DFT results

Compound & Space group & Case & Method & Remark & Result & experimental value \\
\hline
willemite-II Si3N4 & I-43d & -1% uniaxial strain along [001] & GGA-PBE & without LO-TO splitting & highest Γ-point phonon frequency 911 cm⁻¹ & unstrained Si3N4 (beta, P63/m): highest zone-centre phonon 1045 cm⁻¹ (ceramic, 300 K, micro-Raman) \\
La$_{4}$PdNiO$_{8}$ & C2/m & - & GGA-PBE & not the ground state & formation energy per atom -2.5 eV per atom & - \\
AlB$_{2}$N$_{2}$P & Imm2 & - & GGA-PBEsol & - & formation energy per atom -0.7 eV per atom & - \\
Pb2ZrSnO6 & R3m & - & revTPSS & - & effective mass of electrons 0.33 m_0 & - \\